Calculated properties

compound; space group; case; method; remark; result; experiment
AsSbSeTe2; R3m; two-dimensional (2D) nanosheet, 3 monolayers; LDA; -; E_vac − E_CBM 4.58 eV; -
Zn2Ti3O8; R-3m; -; PBEsol; -; E_f -2.57 eV per atom; -
Cs4PdNiSb4; C2/m; (010) surface, 15.1 Å film; HSEsol; doubtful: the cells may differ in a second way, such as a distortion that only some of them made, so their differences needn't come from the stated change; E_vac − E_CBM 2.16 eV; -
La2Ni2In (100) surface; P4/mbm; 15.0 Å thick film; r2SCAN; -; γ_surf 1.11 J/m^2; -
chalcopyrite AgInSe2 (110) surface; -; 8.6 Å thick film; r2SCAN; -; γ_surf 0.35 J/m^2; -
AlIn2GaSe4; -; two-dimensional (2D) nanosheet; AM05; doubtful; ionization potential 5.91 eV; -
chalcopyrite MgSiP2; -; -; LDA; -; "second-order elastic constant C44 53.66 GPa; Poisson's ratio (Hill) 0.302; polycrystalline longitudinal sound velocity 7.345 km s⁻¹; polycrystalline shear wave velocity 3.913 km s⁻¹; Debye temperature (elastic) 476.4 K"; -
Ba5P4 (100) surface; Pnma; 8.3 Å thick film; r2SCAN; -; calculated lowest direct band-gap energy E_dir 0.813 eV; -
Zr2IrAuSn2 (11-20) surface; R3m; 4.5 Å thick film; r2SCAN; doubtful: it includes the strain energy of another functional's geometry; γ_surf 1.63 J/m^2; -
C14 Mg2Y (10-10) surface; P6_3/mmc; 15.6 Å thick film; PBEsol; -; "mean distance to the closest neighbouring atom 3.100 Å; distance between the top and bottom atomic planes of the slab 14.17 Å; smallest interatomic separation 2.893 Å"; -
CuCr2S4; I41/amd; Zn substituting for Cu, 1 in 4; PBE; -; "density of states within about 0.4 eV of the Fermi energy 0.351 states/eV per atom; electron spin polarization in an energy window around E_F 85.03 %; M_tot per cell 21.05 Bohr magnetons; maximum site-projected spin moment 2.760 Bohr magnetons"; -
zincblende BN (110) surface; -; 6.4 Å thick film; GLLB-SC; -; calculated VBM–CBM gap 4.61 eV; bulk BN (zincblende, F-43m): band gap = 6.4 eV (300 K)
CaMn2Pb2 (100) surface; I4/mmm; 4.5 Å thick film; PET-OMat-S (machine-learned potential); not the ground state; γ_surf 0.61 J/m^2; -
MnGaGe; P4/nmm; -; r2SCAN; -; total magnetic moment per atom 0.94 μ_B/atom; saturation moment per atom = 0.5533 μB (4.2 K, saturation magnetization)
HfZr; R-3m; neutral hafnium-on-zirconium antisite defect (Hf(Zr)), 32-atom host supercell; PBEsol; -; density of states within about 0.4 eV of the Fermi energy 1.406 states/eV per atom; -
Sr2CaF6; P-3m1; -; PBEsol; -; m_e* 0.52 m0; -
stannite Cu2CdGeSe4 (100) surface; I-42m; 5.7 Å thick film; PBEsol; -; ionization potential 5.25 eV; -
Ni2AuIn2 (11-20) surface; P3m1; 8.6 Å thick film; PBE; -; WF 4.19 eV; -
GaSbP6; R3m; ε_biaxial = +2%, strain plane (0001) in the ordered-cell basis; PBEsol; -; "cell parameter a 7.413 Å; cell parameter along the c axis 9.600 Å"; -
Al2PAs (11-20) surface; R3m; 5.9 Å thick film; HSE06@PBE; -; calculated VBM–CBM gap 0.96 eV; -
BeSnAs2 (11-20) surface; R3m; 4.0 Å thick film; SCAN; -; E_vac − E_CBM 4.47 eV; -
tetragonal Fe2B (101) surface; -; 8.0 Å thick film; PBE; -; "density of states within about 0.2 eV of the Fermi energy 0.784 states/eV per atom; electron spin polarization in an energy window around E_F -27.69 %; maximum site-projected spin moment 2.466 Bohr magnetons"; -
H4MnO2BrCl; Cm; -; HSE06; -; maximum site-projected spin moment 4.600 Bohr magnetons; -
KSbS2 (001) surface; C2/c; 11.7 Å thick film; r2SCAN; -; ionization potential 4.87 eV; -